Crystal & Space group & Case & Theory & Remark & Result & expt. \\
\hline
Ba4Pd2CuAuP4 & Imm2, no. 44 & - & PET-OMat-S (machine-learned potential) & - & mean atomic volume 25.0 A^3/atom & - \\
Sc2GaN3 & C2/c, no. 15 & - & HSE06 & - & mean atomic volume 10.7 A^3/atom & - \\
IrGe & P4/nmm, no. 129 & - & PBEsol & - & minimum optical phonon frequency ω_min at the Γ point (imaginary modes negative) 64.78 1/cm & - \\
LuCoBN & P4/nmm, no. 129 & - & MACE-MPA-0 (machine-learned potential) & - & formation enthalpy -1.16 eV/atom & - \\
ZnSn & Pm-3m, no. 221 & - & HSE03 & - & density of states within about 0.2 eV of the Fermi energy 0.418 states/eV per atom; ⟨vF⟩ 14.77 10⁵ m/s & - \\
Rb2LiInBr2Cl4 & P-1, no. 2 & - & HSE06+BSE & - & lowest direct exciton binding energy 1.386 eV; lowest bright exciton energy 3.291 eV; refractive index at 589 nm including excitonic effects 1.857 & - \\
MgAl2GeN4 & I-42m, no. 121 & - & PBEsol & without LO-TO splitting & maximum zone-center phonon frequency (no LO-TO splitting) 715 1/cm & - \\
BaTiF6 & R-3m, no. 166 & - & B3PW91 & - & computed bandgap 6.85 eV & - \\
TaN & P-62m & at 2 GPa & HSE06 & - & computed bandgap 0.00 eV & TaN (ε, hexagonal, P-62m) at ambient pressure: band gap = 0 eV (a metal, no gap) \\
CsOsF6 & R-3m, no. 166 & - & RS-DDH & - & net spin moment 0.38 μB/atom & - \\
HfW2C2 & C2/m & - & r²SCAN & - & mean atomic volume 12.3 A^3/atom & - \\
Sn2Si3C4Ge & R3m, no. 160 & - & HSEsol & - & density of states within about 0.2 eV of the Fermi energy 0.084 states/eV per atom & - \\
PtPd & P-6m2, no. 187 & - & SOGGA & - & mean atomic volume 14.6 A^3/atom & - \\
BaNiBr6 & R-3m, no. 166 & - & PET-MAD-S 1.6 (machine-learned potential) & - & compression modulus 22 GPa & - \\
Ga2SSe2 & Cc, no. 9 & - & r²SCAN & - & static dielectric constant 10.1 & - \\
BiSbTe2Br2 & Pm, no. 6 & - & rVV10 & - & mean atomic volume 34.8 A^3/atom & - \\
Zr3CuAu2Ga3Sn3 & P-1, no. 2 & biaxially strained by -3% in the (010) plane, cell otherwise fixed & r²SCAN & - & minimum optical phonon frequency ω_min at the Γ point (imaginary modes negative) 44.37 1/cm & - \\
Be5STe4 & R3m & -1% biaxial strain in the (10-10) plane & SevenNet-l3i5 (machine-learned potential) & - & mean atomic volume 20.9 A^3/atom & - \\
CaPd2P4 & I4/mmm & on the lattice of BaPd2P4 & PBEsol & - & minimum optical phonon frequency ω_min at the Γ point (imaginary modes negative) 24.30 1/cm & - \\
MgGe2HgTe4 & P2/m, no. 10 & - & PET-OMat-S (machine-learned potential) & without LO-TO splitting & maximum zone-center phonon frequency (no LO-TO splitting) 190 1/cm & - \\
NaCdAs & F-43m & - & PET-MAD-S 1.6 (machine-learned potential) & - & mean atomic volume 23.2 A^3/atom & NaCdAs (Pnma): volume = 22.71 Å³/atom (diffraction) \\
Au2SnSSe2 & Cmc21, no. 36 & with the lattice vectors of Ag2SnSSe2 & HSE06 & - & computed bandgap 0.35 eV & - \\
CuAlF5 & Immm, no. 71 & - & HSE06 & - & D_calc 3.821 g/cm³; mean nearest-neighbour distance 1.804 Å; a 3.562 Å; b-axis length 6.203 Å; cell length c 7.300 Å; average nearest-neighbor distance at the 2-coordinate Cu site 1.848 Å & - \\
Zr2GaN & R-3m, no. 166 & - & r²SCAN & - & mean atomic volume 16.1 A^3/atom & - \\
CaCd2Zn2Te5 & Imm2, no. 44 & - & PBEsol & - & minimum optical phonon frequency ω_min at the Γ point (imaginary modes negative) 14.07 1/cm & - \\
ordered Ti0.5Zr0.5 & I4/mmm, no. 139 & - & PET-OMAD-S (machine-learned potential) & - & mean atomic volume 19.2 A^3/atom & - \\
Sr2CaSnTe4 & P2/m, no. 10 & - & PET-MAD-S 1.6 (machine-learned potential) & - & formation enthalpy -1.55 eV/atom & - \\
Y2CoCuC & P4/mmm, no. 123 & - & PBEsol & - & formation enthalpy -0.35 eV/atom & - \\
Cs2SrCaBr6 & Fm-3m, no. 225 & - & HSE06 & without LO-TO splitting & maximum zone-center phonon frequency (no LO-TO splitting) 199 1/cm & - \\
ordered Mg0.75Zn0.25O & P3m1, no. 156 & ε = +2% along [0001], all other strain components zero & PBEsol0 & - & computed smallest direct gap 4.362 eV & - \\
Hf2ZnN & P63/mmc, no. 194 & - & HSE06 & - & computed bandgap 0.00 eV & - \\
ordered WSi0.5Ge1.5 & Amm2, no. 38 & - & WC & - & density of states within about 0.2 eV of the Fermi energy 0.231 states/eV per atom & - \\